| Formula | Space group | Case | Method | Formation energy from the elements [eV per atom] | experiment |
|---|---|---|---|---|---|
| Ga2B | P-1 | - | DFT (r2SCAN) | 0.09 | - |
| Bi2IrO5 | P2/c | - | r²SCAN+rVV10 | -1.05 | - |
| Gd2Mg2O5 | P-1 | - | DFT (r2SCAN) | -3.28 | - |
| Mo13P3N12 | P-62m | no spin | r²SCAN+rVV10 | -0.54 | - |
| sodium orthovanadate | P6_3mc | - | DFT (r2SCAN) | -2.30 | Na3VO4 (phase not stated): formation enthalpy -2.2904 eV/atom (298 K) |
| ZrK3SeBrF4 | I4mm | - | SCAN | -2.90 | - |
| Co2K2O3 | C2/m | - | DFT (r2SCAN) | -1.25 | - |
| Sb2SiS6 | C2 | - | r²SCAN+rVV10 | -0.36 | - |
| Al2ScN3 | Pmn2_1 | - | DFT (r2SCAN) | -1.76 | - |
| tungstenite (tungsten disulfide) | P6_3/mmc | - | r²SCAN+D4 | -0.92 | formation enthalpy -259.4 kJ/mol, or -0.8962 eV/atom (thermochemical tables) |
| AlPtO2 | R-3m | - | DFT (r2SCAN) | -2.20 | - |
| NbRuBa2O6 | Pm-3m | - | DFT (r2SCAN) | -2.68 | - |
| BaAg2MnO6 | P4/nmm | - | DFT (r2SCAN) | -1.23 | - |
| palladium(III) oxide | Cmce | - | DFT (r2SCAN) | -0.46 | - |
| NbAg2SbO6 | R3 | - | DFT (r2SCAN) | -1.57 | - |
| Pt4Ge | P4/mbm | - | DFT-PBEsol | -0.26 | - |
| In2O | Imma | - | DFT (r2SCAN) | -1.00 | - |
| MoNiO3 | Cmcm | - | r²SCAN+U | -1.71 | - |
| NaZnAl2N3 | Pbam | - | DFT (r2SCAN) | -0.94 | - |
| Ca3Sb | Cmcm | - | DFT (r2SCAN) | -0.75 | - |
| SnCdBr6 | R-3 | - | DFT (r2SCAN) | -0.80 | - |
| Mo5N4 | Pnma | - | DFT (r2SCAN) | -0.46 | - |
| RuSrO5 | Cc | - | DFT (r2SCAN) | -1.36 | - |
| MoY3N5 | P-1 | - | DFT (r2SCAN) | -1.46 | - |